An In atom (bonded to 5 O; 3.73 Å from the defect) at interstitial H (charge -1; as H on metal; nearest metals Zn at 1.6 Å, In at 1.8 Å, In at 3.0 Å, Ga at 3.2 Å and In at 3.2 Å) in In-Ga-Zn oxide (amorphous, 4:1:1 metal atomic ratio) was studied in r2SCAN meta-GGA (remark: such values missed their lab check, which had only other elements; a learned potential made the glass; usually not the lowest form at this charge), where its quadrupole coupling C_Q of ¹¹⁵In equals 113 MHz and its field-gradient asymmetry η equals 0.76.

Within r2SCAN ΔSCF on r2SCAN+rVV10 geometries, a surface Si atom (bonded to 3 N; level with the adsorbate-free surface's top heavy atom) beside adsorbed atomic O on pristine (0001) facet of β-phase Si3N4 (coverage 0.67 per nm²) (remark: its lab check passed, but had no case like this; the surface is metastable, as it has a lower form; a bond of the surface opens) is found to have a core-level Si 2p3/2 binding energy (from the vacuum level of the adsorbate-free surface, calibrated to one measured line) of 106.71 eV, a core-level Si 2p3/2 binding-energy shift (relative to the substrate's own line) of -0.10 eV, an initial-state part of the Si 2p3/2 shift (relative to the substrate's own line) of -0.01 eV and a final-state (screening) part of the Si 2p3/2 shift (relative to the substrate's own line) of -0.09 eV.

Within harmonic transition-state theory on RPBE//rev-vdW-DF2, the reaction Ru(C2H5)Cp(CO)2* → RuCp(CO)2* + C2H5* on Ru(0001) is found to have a log10 of the forward rate constant in s⁻¹ (200 °C) of 7.1, a log10 of the forward rate constant in s⁻¹ (300 °C) of 8.1, a log10 of the forward rate constant in s⁻¹ (400 °C) of 8.9, a log10 of the backward rate constant in s⁻¹ (300 °C, per site at unit coverages) of -3.4 and a log10 of the reaction probability per collision from the gas (300 °C) of -8.5.

Within r2SCAN+rVV10, titanium-doped HfO2 in the polar Pca2_1 phase, Ti on 6.25% of cation sites ((111) film at +2% biaxial strain, one quasi-random Hf30Ti2O64 cell, single domain, axis 1 the long one and 3 along the polarization as counted from fluorite) (remark: not checked against measurements) is found to have a piezoelectric constant d33,f of a clamped film (along its normal) of -1.25 pm/V.

The removal of one surface atom as SiF2(g) on initially bare Si(100), with buckled dimers (p(2×2)), after adsorbing 10.2 F per nm² (1.18 nm² cell) was studied in r2SCAN+rVV10 (remark: not checked against measurements; a rebuilt layer, which a real surface needn't reach; an upper bound), where its removal energy (at the easiest site found, with any ligands taken from the surface) equals 3.21 eV.

Hacac on Ir(111) (Hacac: acetylacetone (enol)) was studied in detailed balance with unit sticking on r2SCAN+rVV10//rev-vdW-DF2 (remark: the same calculation in rev-vdW-DF2 missed its lab check on binding energies), where its log10 of the desorption rate constant in s⁻¹ (200 °C) equals -1.3, its log10 of the desorption rate constant in s⁻¹ (300 °C) equals 2.2 and its log10 of the desorption rate constant in s⁻¹ (400 °C) equals 4.7.

Within PBEsol on HSE06 geometries, C on O's site in alpha-quartz SiO2 in P3221 (charge +1, spin 1/2, about C1 symmetry, nucleus: Si with 4 O at 1.59 to 1.64 Å, 4.24 Å from the atom with the most spin) (remark: this charge is never the stable one; the isotropic part lacks core polarization) is found to have an isotropic ²⁹Si hyperfine coupling a of -10.7 MHz and an axial ²⁹Si hyperfine coupling b (A∥ = a + 2b) of -0.88 MHz.

[Ru(C4H3O4)(OH)(H2O)4]+ (solvent: water) (octahedral, doublet, ligand bound by 1 carboxyl O, protonated at carboxyl O; ligand, in any protonation state: maleate) was studied in ωB97M-V/SMD//B3LYP-D4 with no outer waters, where its Wiberg bond order from Ru to the ligand's carboxyl O equals 0.44, its Wiberg bond order from Ru to hydroxide equals 0.77, its lowest Wiberg bond order from Ru to water equals 0.27 and its highest Wiberg bond order from Ru to water equals 0.34.

atomic Cl adsorbed on Cu(100), with half a layer of Cl in fourfold hollows (c(2×2)) (coverage 0.99 per nm²) was studied in RPBE (remark: not checked against measurements), where its adsorption energy (negative if bound) equals -1.29 eV and its adsorption energy (against half a free Cl2 molecule) equals 0.00 eV.

An O atom (bonded to 2 In and 2 Zn at 1.99 to 2.17 Å) in In-Ga-Zn oxide (amorphous, 2:1:2 metal atomic ratio) (defect-free, quenched sample 2) was studied in r2SCAN with semicore states (remark: such values missed their lab check; a learned potential made the glass), where its quadrupole coupling C_Q of ¹⁷O equals -2.18 MHz.

Within rev-vdW-DF2 with spin-orbit coupling, bilayer MoSSe with the S–S interface (Se–Mo–S/S–Mo–Se) and AbA BcB stacking (sites lettered from the bottom, anions in capitals) (remark: not checked against measurements) is found to have a splitting of the top two valence bands at K of 79 meV and a mean electrostatic potential at the upper layer's atoms minus the lower's of -73.9 mV.

A missing O atom in monoclinic HfO2 in P21/c (charge -1, spin 1/2, on the O site with 4 Hf at a mean 2.20 Å, about C1 symmetry, nucleus: Hf with 7 O at 2.04 to 2.26 Å, 5.75 Å from the atom with the most spin) was studied in r2SCAN on HSE06 geometries, where its net spin on the atom (in its Voronoi cell) equals 0.015 electrons.

the aqueous cleavage of the Al-N bond of Al(OH)2(H2O)-NHAl(OH)2(H2O) (a cluster model of AlN) by HF2⁻ (3 further explicit waters, etchant at 1 mol/L, a path on which the metal first binds the new group) was studied in r2SCAN-D4/SMD//B3LYP-D4 (remark: this method missed its lab check; includes the metal's uptake of water; the metal may hold too few waters; forms with a further bridge, which can be much lower, were left out), where its Gibbs energy of the reactant complex relative to the separated reactants (25 °C) equals -15.8 kJ/mol, its Gibbs energy of the first transition state relative to the separated reactants (Al-F forms, 25 °C) equals 11.5 kJ/mol, its Gibbs energy of the first intermediate relative to the separated reactants (with the bond whole and a new group other than water on the metal, 25 °C) equals -41.7 kJ/mol, its Gibbs energy of the second transition state relative to the separated reactants (Al-F forms, 25 °C) equals -1.0 kJ/mol, its Gibbs energy of the second intermediate relative to the separated reactants (with the bond whole and a new group other than water on the metal, 25 °C) equals -70.7 kJ/mol and its Gibbs energy of the third transition state relative to the separated reactants (Al-N breaks, 25 °C) equals -28.0 kJ/mol.

Within G0W0@r2SCAN + r2SCAN relaxation energies, a S substitutional on F in trigonal YOF (remark: an unsure finite-size correction; the host's gap may be too narrow; not converged with the cell's size; not checked against measurements) is found to have a transition level above valence band (+5/+1) of 2.24 eV.

Within ωB97M(2) with measured sublimation enthalpies and rev-vdW-DF2's formation energy of the solid, the reaction TiBr4(g) + 9/2 SiH2Cl2(g) → TiSi(s) + 3 SiHCl3(g) + 1/2 SiBr2(g) + 3/2 H2(g) + 3 HBr(g) (remark: the same calculation in ωB97M-V missed its lab check) is found to have a reaction enthalpy at 298 K of 2.51 eV.

Within LAK + Boltzmann transport with a constant mean free path, Rh2YSi in P63/mmc (r2SCAN structure) (remark: the same calculation in r2SCAN missed its lab check; a component's sign depends on the scattering that is assumed; so anisotropic that a polycrystal's value can lie far from the mean) is found to have an ordinary weak-field Hall coefficient at 295 K (negative if electron-like) (field along a) of 4.51 ×10⁻¹⁰ m³/C, an ordinary weak-field Hall coefficient at 295 K (negative if electron-like) (field along c) of 0.203 ×10⁻¹⁰ m³/C and an ordinary weak-field Hall coefficient at 295 K (negative if electron-like) (averaged over directions) of 3.08 ×10⁻¹⁰ m³/C.

Within transition-state theory on r2SCAN+rVV10, the reaction MoOCl4 → MoCl4* + O* at a full inhibitor layer of 3-hexyne (bound by hexyne → C6H9* + ½ H2; 3.3 per nm²) on clean Mo(110) (1.54 nm² cell, gas at 10 Pa) (remark: not checked against measurements; from a constrained structure, not a true saddle; the adsorbed precursor is ionized, so this holds only at about one per cell; the product can fall back, so it assumes a further step that takes 1 s; with estimated vibrations) is found to have a log10 of the net rate per site in s⁻¹, ignoring competing reactions (250 °C) of 4.2, a log10 of the net rate per site in s⁻¹, ignoring competing reactions (400 °C) of 3.9 and a log10 of the net rate per site in s⁻¹, ignoring competing reactions (550 °C) of 2.0.

Within rev-vdW-DF2, CH2CCH on the N/Ti-terminated (100) surface of TiN is found to have a net Bader charge on the adsorbate of -0.60 e, a work function change on adsorption (one adsorbate per 1.07 nm²) of 0.31 eV and a highest harmonic wavenumber of the adsorbate of 3124 cm-1.

Within r2SCAN meta-GGA, an O atom (bonded to 1 Ga and 3 Zn; to 1 Ga and 2 Zn without the defect; 2.58 Å from the defect) at an O vacancy holding two H (charge 0; as two H on metals; the missing O was bonded to 1 In, 1 Ga and 2 Zn; nearest metals In at 1.9 Å, Zn at 2.4 Å, Zn at 2.4 Å, Ga at 2.7 Å and Zn at 3.4 Å) in In-Ga-Zn oxide (amorphous, 1:1:2 metal atomic ratio) (remark: not checked against measurements; a learned potential made the glass; includes a lasting rearrangement of the glass; with the core hole its sign may differ) is found to have an initial-state O 1s binding-energy shift (relative to its element's mean in the defect-free film) of 0.34 eV and an initial-state O 1s binding-energy shift (relative to the same atom without the defect) of 0.42 eV.

the aqueous oxidation of the Si-Si bond of SiF-Si under the dimer of a nine-atom cage cut from Si(100) and capped with H (a cluster model of silicon) by HO2⁻ (3 further explicit waters, etchant at 1 mol/L, multistep oxidation) was studied in LC-ωPBE-D3(BJ)/SMD//B3LYP-D4 (remark: this method missed its lab check), where its Gibbs energy barrier at 25 °C (largest rise from the reactants or any minimum reached first) equals 29.3 kJ/mol and its log10 of the Eyring rate per bond in s⁻¹ (25 °C, 1 mol/L of etchant) equals 7.7.

the gas-phase ligand exchange Mo(CH2CHCH2)Cp(CO)2 + BH3 → MoHCp(CO)2 + BH2CH2CHCH2 was studied in transition-state theory with Eckart tunneling on ωB97M-V//ωB97X-D3(BJ) (remark: not checked against measurements), where its log10 of the reaction probability per collision (100 °C, high-pressure limit) equals -14.8, its log10 of the reaction probability per collision (200 °C, high-pressure limit) equals -11.1, its log10 of the reaction probability per collision (300 °C, high-pressure limit) equals -9.0 and its log10 of the reaction probability per collision (400 °C, high-pressure limit) equals -8.1.

Within r2SCAN+rVV10 with HSE06 band edges, C in an interstitial position in h-BN (with the pure elements as reservoirs) (remark: a lower state may be missing; not checked against measurements) is found to have a formation energy with Fermi level in mid gap of 6.67 eV and a most stable charge with Fermi level in mid gap of -1 e.

The reaction SiH3Cl(g) → SiH2Cl* + H* (dissociative adsorption) at the two atoms of one dimer (bare Ge and bare Ge) on otherwise H-covered Si(001)-2×1 (2.36 nm² cell) was studied in r2SCAN+rVV10, where its length of the new Si-Ge bond in the product equals 2.37 Å and its length of the new H-Ge bond in the product equals 1.54 Å.

the reaction CH3C(O)OOH + Ge(OH)(GeH3)(SiH3)2 → CH3COOH + Ge(OH)(GeH3)(SiH3)(OSiH3) in aqueous solution (undissociated molecules at 1 mol/L in pure water, no explicit solvent) was studied in ωB97M-V/C-PCM//B3LYP-D4 (remark: checked against only a few measurements), where its Gibbs energy of reaction at 25 °C equals -443.1 kJ/mol.

Within r2SCAN meta-GGA, Ru2CaP2 in I4/mmm is found to have a lattice constant a of 4.045 Å and a lattice constant c of 9.860 Å. As measured, it has a = 4.044 Å (122-type tetragonal, powder XRD).

Within ωB97X-D3(BJ), gaseous InMe2(AsH3)⁺ (singlet, cation of: (arsine)dimethylindium) is found to have a In-C distance (center to ligand) of 2.097 Å, a In-As distance of 2.798 Å, a As-In-C angle of 101 degrees and a C-In-C angle of 158 degrees.

Within HSE06 (partly with r2SCAN force constants) + T-matrix and Boltzmann transport, V on Sn's site in rutile SnO2 in P42/mnm (charge +1, no free-carrier scattering, 1e20 defects/cm³) (remark: the same calculation in r2SCAN missed its lab check on dopants that give free carriers; the defect's scattering is probably a little low; the change in the bonds probably reaches beyond the atoms calculated; rough, as an atom is too loosely held to be harmonic) is found to have a lattice thermal conductivity at 300 K (perpendicular to c) of 32.0 W/(m K) and a lattice thermal conductivity at 300 K (along c) of 45.8 W/(m K).

the reaction Rh(acac)* + O* → Rh(CH3C(O)CHC(CH2)O)* + OH* on Rh(111) (acac: acetylacetonate) was studied in harmonic transition-state theory on optB88-vdW//rev-vdW-DF2 (remark: the same calculation in rev-vdW-DF2 missed its lab check on barriers; the barrier may be too low, as DFT didn't follow the whole path), where its log10 of the forward rate constant in s⁻¹ (200 °C, per site at unit coverages) equals 1.7, its log10 of the forward rate constant in s⁻¹ (300 °C, per site at unit coverages) equals 3.4, its log10 of the forward rate constant in s⁻¹ (400 °C, per site at unit coverages) equals 4.7 and its log10 of the backward rate constant in s⁻¹ (300 °C, per site at unit coverages) equals 2.3.

Within r2SCAN meta-GGA, the (110) surface of WSi2 in I4/mmm (C11b structure, 15.9 Å slab, relaxed in the 1×1 cell, cut between atomic planes 2.27 Å apart, with W and Si outermost on both sides, for the W atom 0.15 Å below the outermost atom) is found to have an outward displacement from the bulk site of -0.12 Å, a lateral displacement from the bulk site of 0.00 Å, a Bader charge of 0.02 e and a shortest W-Si distance of 2.492 Å.

Interstitial O in Ni3Si in Pm-3m (under 1 bar of O2, if no compound forms) was studied in r2SCAN+rVV10 on rescaled r2SCAN geometries (remark: not checked against measurements), where its log10 of the solubility in O atoms per host atom (100 °C) equals -17.9, its log10 of the solubility in O atoms per host atom (400 °C) equals -12.0 and its log10 of the solubility in O atoms per host atom (800 °C) equals -9.3.

Within scalar-relativistic r2SCAN, an isolated pair of neutral Cu and Zr atoms (lowest electronic state found) is found to have a highest occupied orbital energy (2 Å apart) of -3.62 eV and a highest occupied orbital energy (2.2 Å apart) of -3.57 eV.

the gas-phase reaction SiH3(OiPr) → SiH3(OH) + propene was studied in ωB97M(2)//PBE0-D3(BJ) (remark: not checked against measurements), where its reaction enthalpy at 298 K equals 63.5 kJ/mol.